{"compound": "BaGe2O3", "space_group": "C2/c", "system": "external pressure of 2 GPa", "method": "HSE", "onset of strong absorption (10 per μm) [eV]": 2.947, "reflectance at 589 nm [%]": 15.57, "refractive index at 589 nm": 2.303, "extinction coefficient at 589 nm": 0.000, "refractive index at 193 nm": 1.837, "extinction coefficient at 193 nm": 0.851}
{"compound": "CoCr8", "space_group": "I4/mmm", "system": "+2.4% strain applied along the [100] axis", "method": "GGA-PBEsol", "net moment [μB/atom]": 0.26}
{"compound": "ordered Si0.5Sn0.5", "space_group": "P4122", "method": "HSE", "volume [Å³/atom]": 26.8}
{"compound": "O7Pb3V2", "space_group": "I4/mmm", "method": "r²SCAN", "energy of formation [eV/atom]": -1.95}
{"compound": "Ga4Al4Te3SeS4", "space_group": "P3m1", "system": "-4.5% uniaxial strain along [11-20]", "method": "PBEsol0", "computed band gap [eV]": 1.72}
{"compound": "NVZr3", "space_group": "C2/m", "method": "mBEEF", "computed band gap [eV]": 0.00}
{"compound": "AgAu2Ta3Zn6", "space_group": "Cmmm", "method": "DFT-LDA", "volume [Å³/atom]": 14.9}
{"compound": "lutetium sulfide", "space_group": "Pnma", "method": "rev-vdW-DF2", "median energy of the optical transitions [eV]": 5.240}
{"compound": "C6Mo3Ti2W", "space_group": "P-3m1", "method": "optB86b-vdW", "remark": "doubtful: it includes the strain energy of another functional's geometry", "energy of formation [eV/atom]": -0.32}
{"compound": "F6SrZn2", "space_group": "C2/m", "method": "r²SCAN", "remark": "doubtful", "hole mass (harmonic mean over directions) [m_e]": 5.410}
{"compound": "W2Mo2Se3Te5", "space_group": "Cm", "method": "rev-vdW-DF2", "energy of formation [eV/atom]": -0.31}
{"compound": "carbon diselenide", "space_group": "P42/mnm", "method": "DFT-LDA", "computed band gap [eV]": 2.51}
{"compound": "Hf3O9Pb2Sn", "space_group": "Cmmm", "system": "lattice fixed to that of Pb2SnTi3O9", "method": "HSE", "computed smallest direct gap [eV]": 3.006, "median energy of the optical transitions [eV]": 7.566}
{"compound": "AgCo8NiPt2", "space_group": "P2/m", "system": "+1% strain applied along the [010] axis", "method": "EAM (force field)", "volume [Å³/atom]": 12.1}
{"compound": "C10O10Mn2", "space_group": "C2/c", "system": "on the lattice of C10O10Tc2", "method": "r2SCAN+rVV10", "mean distance to the nearest neighbour [Å]": 1.203, "mean distance from the Mn site to its 5 nearest neighbours [Å]": 1.828}
{"compound": "alpha-arsenic telluride", "method": "r2SCAN+D3(BJ)", "mean electron mass [m_e]": 0.14, "expt.": "electron mass 0.36 m_e (300 K)"}
{"compound": "rhombohedral double perovskite Ba2BiO6Ta", "system": "external pressure of 6 GPa", "method": "r²SCAN", "computed smallest direct gap [eV]": 2.799, "expt.": "Ba2BiO6Ta (R-3): band gap 3.2 eV (film, 40 nm, optical absorption)"}
{"compound": "IrLaO6Sb", "space_group": "P312", "method": "PBEsol+U+SOC", "density of states within about 0.2 eV of the Fermi level [states/eV per atom]": 0.503, "largest spin moment on one atom [μB]": 0.118, "largest orbital moment on one atom, in size [μB]": 0.148}
{"compound": "Mo2V2W", "space_group": "R-3m", "method": "GGA-PBEsol", "bulk modulus [GPa]": 257}
{"compound": "S4TeZr", "space_group": "P2/m", "method": "PET-OMAD-S+D3(BJ) (machine-learned potential)", "energy of formation [eV/atom]": -0.88}
{"compound": "La2Pd4Al3Si", "space_group": "P-4m2", "system": "+2.4% biaxial strain in the (100) plane", "method": "PET-MAD-S 1.6 (machine-learned potential)", "volume [Å³/atom]": 19.8}
{"compound": "CrCo6Sn", "space_group": "P4/mmm", "method": "GGA-PBEsol", "remark": "doubtful", "density of states within about 0.2 eV of the Fermi level [states/eV per atom]": 1.212, "spin polarisation near the Fermi level [%]": -62.02, "largest spin moment on one atom [μB]": 1.258}
{"compound": "CaCl6K2Pb", "space_group": "Fm-3m", "method": "PBEsol+D3(BJ)", "remark": "doubtful: it includes the strain energy of another functional's geometry", "energy of formation [eV/atom]": -2.10}
{"compound": "B3Hf2", "space_group": "Cmcm", "method": "r2SCAN+rVV10", "density of states within about 0.2 eV of the Fermi level [states/eV per atom]": 0.263}
{"compound": "LiZrPtGa", "space_group": "F-43m", "method": "MACE-MPA-0 (machine-learned potential)", "energy of formation [eV/atom]": -0.83}
{"compound": "Pd3Pt3Rh2", "space_group": "C222", "method": "HSE", "energy of formation [eV/atom]": 0.02}
{"compound": "Ba2HfO4", "space_group": "I4/mmm", "system": "(110) in-plane biaxial strain of +1%", "method": "GGA-PBEsol", "strain normal to the (110) plane [%]": -0.712}
{"compound": "Ag3Al5IrRu", "space_group": "Cm", "method": "SevenNet-0 (machine-learned potential)", "volume [Å³/atom]": 17.2}
{"compound": "CNbV2", "space_group": "Cmcm", "method": "WC", "density of states within about 0.2 eV of the Fermi level [states/eV per atom]": 0.520}
{"compound": "AgTl5", "space_group": "P4/mmm", "system": "lattice fixed to that of AgIn5", "method": "PET-OMAD-S (machine-learned potential)", "bulk modulus [GPa]": 69}
{"compound": "cesium silver indium chloride double perovskite", "space_group": "Fm-3m", "method": "GGA-PBEsol", "remark": "doubtful", "mean electronic relative permittivity": 3.985, "long-wavelength refractive index (mean over directions)": 1.996}
{"compound": "CuAuSn", "space_group": "R-3m", "method": "vdW-DF2", "remark": "doubtful: it includes the strain energy of another functional's geometry", "energy of formation [eV/atom]": 0.28}